Computed values

- TiSiC2 [#115], +2.4% uniaxial deformation along [100], cell otherwise fixed: DFT (r2SCAN) average nearest-neighbor distance ⟨d_NN⟩ 1.953 angstrom, smallest first-neighbour distance of carbon 1.916 angstrom, longest C bond length in the first coordination shell 2.049 angstrom
- Ba3SrO4 [Pm-3m]: evGW0@r2SCAN calculated band gap 3.60 eV
- Ti6CN5 [#164]: DFT-PBEsol electrical resistivity at 300 K 17.3 μΩ·cm
- Zr3VN4 [#25]: r2SCAN+D3(BJ)-ATM heat of formation -1.67 eV atom⁻¹
- NbSi3CGe3 [#25]: DFT-PBEsol (remark: without LO-TO splitting) highest Γ-point phonon frequency 656 cm⁻¹
- Cs2KRhCl6 [#225]: DFT-PBEsol average electron effective mass 0.84 m_e
- CoGe2 (cobalt digermanide) [#58]: PET-OMat-S (machine-learned potential) (remark: without LO-TO splitting) highest Γ-point phonon frequency 286 cm⁻¹
- AuC2N3 [Cmcm]: PET-OMAD-S+D3(BJ) (machine-learned potential) heat of formation 0.41 eV atom⁻¹
- ordered Al0.25Ga0.75Te0.25Se0.5S0.25 [#6]: PET-MAD-S 1.6+D3(BJ) (machine-learned potential) volume per atom 25.5 Å^3/atom
- AgCuTl2Se4 [I-42m]: PET-OMat-S (machine-learned potential) bulk modulus 44 GPa
- Ni2AuIn [#123]: optB88-vdW average DOS within approximately ±0.2 eV of the Fermi level 0.331 states/eV per atom
- Mo2Si [I4/mmm]: HISS average DOS within approximately ±0.2 eV of the Fermi level 0.474 states/eV per atom, average band velocity magnitude at E_F 5.493 10⁵ m/s
- ordered Sn0.5Ge0.5 [#156], at 4.5 gigapascals: HSE12s wavenumber of the lowest-lying optical phonon at the Brillouin zone centre (negative if imaginary) 34.26 cm⁻¹
- ScNbSn [#129]: hybrid DFT (HSE06) (remark: without LO-TO splitting) highest Γ-point phonon frequency 232 cm⁻¹
- PbB2GeO6 [R-3]: DFT-PBEsol elastic constant C13 91.32 GPa, elastic constant C33 133.3 GPa, elastic constant C44 42.04 GPa, Hill-averaged Poisson ratio 0.310, longitudinal acoustic velocity (polycrystalline average) 5.891 km s⁻¹, polycrystalline transverse sound velocity 3.094 km s⁻¹
- KLaTi2O6 [#12], +2% axial strain in the [010] direction: DFT-PBEsol (remark: without LO-TO splitting) highest Γ-point phonon frequency 829 cm⁻¹
- zinc-blende magnesium oxide: GW (G0W0 from LDA) calculated band gap 6.06 eV [expt.: MgO (phase not stated): band gap 7.8 eV (bulk value, approximate)]
- Y3PdIn2 [#164]: hybrid DFT (HSE06) volume per atom 25.1 Å^3/atom
- ordered CaAl0.75Ga0.25AsO [#1]: DFT (r2SCAN) heat of formation -1.87 eV atom⁻¹
- Rb2AsCl5 [#107]: hybrid DFT (HSE06) calculated smallest direct gap 4.362 eV
- CaGeC [P4/nmm]: MACE-MPA-0 (machine-learned potential) elastic constant C44 28.39 GPa, Hill-averaged Poisson ratio 0.275, longitudinal acoustic velocity (polycrystalline average) 4.476 km s⁻¹, polycrystalline transverse sound velocity 2.492 km s⁻¹, Θ_D (elastic) 313.9 K
- CaScZn4 [#47]: r2SCAN+D3(BJ) volume per atom 18.3 Å^3/atom
- HfRuI6 [#162]: HLE16 calculated band gap 1.28 eV
- KTaO3 [Pm-3m], -1% uniaxial strain along [111]: DFT (r2SCAN) volume per atom 12.7 Å^3/atom [expt.: unstrained KTaO3 (Pm-3m): volume 12.69 Å³/atom (298 K, diffraction)]